First-principles data

Crystal, Space group, System, measured, Method, Remark, Result
Re3Sb2S3, P-62m, -, -, PET-OMAD-S (machine-learned potential), -, mean atomic volume 17.7 Å³/atom
RuHfN2, P3m1, -, -, DFT-PBEsol, -, calculated energy band gap 0.00 eV
GeBi2Sb2S7, P-3m1, -, -, GLLB-SC, -, directional harmonic mean hole mass ⟨1/m_h*⟩⁻¹ 0.439 mₑ
Zr3Se2S4, P-1, +1% biaxial strain in the (001) plane, -, DFT-PBEsol, doubtful, CBM effective mass 0.61 mₑ
Cs3CuF5, P4/mbm, -, -, MACE-MPA-0 (machine-learned potential), -, K_0 20 GPa
double perovskite strontium magnesium tungstate, I4/m, +2% (001) biaxial strain, -, PET-OMat-S (machine-learned potential), -, mean atomic volume 13.2 Å³/atom
ScSi2NbO8, I-4m2, -2.4% biaxial strain in the (110) plane, -, DFT-r2SCAN, -, CBM effective mass 1.79 mₑ
half-Heusler yttrium platinum antimonide, -, -, band gap = 0.16 eV (high-temperature resistivity), DFT-PBE, -, calculated minimum vertical band gap 0.389 eV
BiNaO2, C2/c, +1.5% [001] uniaxial strain, unstrained BiNaO2 (C2/c): volume = 15.60 Å³/atom (diffraction), PBE+D4, -, mean atomic volume 15.5 Å³/atom
SbFeO3, R3m, +1.5% [1-100] uniaxial strain, -, DFT (LDA), -, mean atomic volume 11.3 Å³/atom
InAlPAs, P3m1, -, -, DFT-PBE, -, formation energy from the elements -0.37 eV per atom
trigermanium tetranitride, I-43d, -, -, rev-vdW-DF2, -, structural energy difference relative to the P63/m form 41.76 meV/atom
Ga3In4As7, R3m, -, -, DFT-PBEsol, doubtful, G_VRH 27.09 GPa; Hill Young's modulus E_H 70.61 GPa; elastic stiffness coefficient c11 95.77 GPa; elastic stiffness coefficient c12 47.55 GPa; elastic stiffness coefficient c13 33.18 GPa; elastic stiffness coefficient c33 118.9 GPa
SiO2, Cc, -, -, DFT-PBEsol, -, shortest O–neighbor distance in the first coordination shell 1.612 angstrom; longest O–X distance (X = first-shell neighbor) 1.621 angstrom
TiCuLa2O6, P4/mmm, pressurized to 6 GPa, -, DFT-PBEsol, -, DOS within ~0.2 eV of E_F 0.176 states/eV per atom
Ni4FeLa, P-6m2, +2.4% (11-20) biaxial strain, -, DFT-PBEsol, -, mean atomic volume 14.2 Å³/atom